DFT results

We ran vdW-DF3-opt1 on the Sr-Zn-Au compound Sr4ZnAu (P4/mmm, #123) and found that its volume is 36.3 Å^3/atom.
We ran r2SCAN meta-GGA on calcium tantalum oxide (Ca3Ta2O8) (R-3m, #166) and found that its density is 5.391 g/cm^3, its mean nearest-neighbour (NN) spacing is 1.946 Å, its lattice constant a is 5.899 Å, its c-axis length is 18.71 Å and its average first-shell bond length around the Ca site is 2.363 Å.
When Ag3 F1 O4 S1 (P-43m, #215) (P = 4 GPa) is calculated with HISS, the lowest optical-branch frequency at the BZ center (negative for an imaginary mode) is 35.56 cm-1.
We ran DFT (PBEsol) on Mg3Ir2Ag (P4/mmm) and found that its elastic tensor component C33 is 165.7 GPa, its elastic tensor component C44 is 73.87 GPa, its orientationally averaged unscreened plasma frequency is 5.547 eV, its Drude plasma frequency for light polarized in the basal plane is 5.562 eV, its intraband plasma frequency ωp (E ∥ c) is 5.516 eV and its direction-averaged resistivity scaling figure of merit (ρ0λ) is 12.87 10⁻¹⁶ Ω m².
When titanium tantalum germanide (TiTaGe) (I4/mmm, #139) is calculated with r2SCAN+rVV10, the calculated bandgap is 0.00 eV.
We ran DFT (PBEsol) on zirconium arsenide (Zr2As) (I4/mmm, #139) (under uniaxial strain of +2% in the [001] direction) and found that its electronic density of states near the Fermi level (within about 0.2 eV) is 0.596 states/eV per atom, its strain energy per atom is 5.162 meV/atom and its uniaxial stress σ (positive in tension) is 4.142 GPa.
When the Sc-Pd-Ni-Cu compound Sc4PdNi2Cu (R-3m, #166) (+1% (10-10) biaxial strain) is calculated with DFT (PBEsol), the lowest optical-branch frequency at the BZ center (negative for an imaginary mode) is 72.30 cm-1.
We ran r2SCAN+D3(BJ)-ATM on Al1 N1 O1 Zn1 (Pmc21, #26) and found that its E_f is -1.71 eV/atom.
We ran HSE06 hybrid DFT on the La-Mn-Ga compound LaMn2Ga2 (I4/mmm, #139) (remark: not the ground state) and found that its volume is 21.6 Å^3/atom.
When ordered Sn0.5Ge0.5 (R-3m, #166) (+1% (0001) biaxial strain) is calculated with HSE06 hybrid DFT, the electronic density of states near the Fermi level (within about 0.2 eV) is 0.091 states/eV per atom.
When ordered Sn0.25Si0.75 (R3m, #160) is calculated with r2SCAN meta-GGA, the density is 3.581 g/cm^3, the mean nearest-neighbour (NN) spacing is 2.416 Å, the lattice constant a is 4.046 Å, the c-axis length is 19.92 Å and the average Sn-site bond length (4 nearest neighbors) is 2.549 Å.
We ran PET-OMAD-S+D3(BJ) (machine-learned potential) on S5 Se1 Sn3 (P31m, #157) (+0.75% (0001) biaxial strain) and found that its strain energy per atom is 1.002 meV/atom and its average in-plane stress (tensile positive) is 0.981 GPa.
We ran PBEsol+DMFT on YRh2B2C (Fmmm) and found that its largest long-lived d-shell local moment in the paramagnetic state is 0.057 μB, its maximum instantaneous local moment of a d shell is 1.226 μB and its m*/m_band is 1.059.
When Al1 As2 Bi2 In3 (P3m1, #156) (in the unit cell of In3AlAs2Sb2) is calculated with vdW-DF-cx, the electronic density of states near the Fermi level (within about 0.2 eV) is 0.136 states/eV per atom.
When lead mercury tin sulfide (PbHgSnS3) (P3m1, #156) is calculated with DFT (PBEsol), the volume is 23.1 Å^3/atom.
We ran PET-OMat-S+D3(BJ) (machine-learned potential) on lutetium scandium indium nitride (LuScIn2N4) (R-3m, #166) and found that its isotropic shear modulus μ (Hill approximation) is 98.61 GPa, its E_Hill is 250.7 GPa, its elastic tensor component C11 is 352.7 GPa, its elastic tensor component C12 is 114.1 GPa, its elastic tensor component C13 is 97.68 GPa and its elastic tensor component C33 is 320.5 GPa.
When AuCd-type NbPt is calculated with OFR2, the E_f is -0.66 eV/atom.
When YHfZr2 (P4/mmm) is calculated with HSE06 hybrid DFT, the lowest optical-branch frequency at the BZ center (negative for an imaginary mode) is -70.26 cm-1.
When TiS3 (P21/m) is calculated with rVV10, the ω_max(Γ) of the simulation cell is 530.6 cm-1.
When the Hf-Ag compound HfAg5 (P4/mmm, #123) (-1% (001) biaxial strain) is calculated with r2SCAN+SOC, the volume is 17.8 Å^3/atom.
When F1 H1 O1 Zn1 (Pnma, #62) (shear strain of +4.5% between the [100] and [010] directions) is calculated with DFT (PBEsol) (remark: without LO-TO splitting), the top zone-centre optical mode is 3416 cm-1.
When gallium monoxide (GaO) (F-43m, #216) is calculated with HSE06 hybrid DFT (remark: doubtful: it includes the strain energy of another functional's geometry), the E_f is -0.95 eV/atom.
We ran r2SCAN meta-GGA on fluorite-type CrO2 (Fm-3m) and found that its volume is 8.5 Å^3/atom. As measured, CrO2 (P42/mnm) has a volume of 9.50 Å³/atom (diffraction).
When the Ba-Rh-Ag compound BaRhAg2 (R3m, #160) is calculated with HSE06 hybrid DFT, the electronic density of states near the Fermi level (within about 0.2 eV) is 0.355 states/eV per atom and the avg. Fermi velocity vF is 7.749 10⁵ m/s.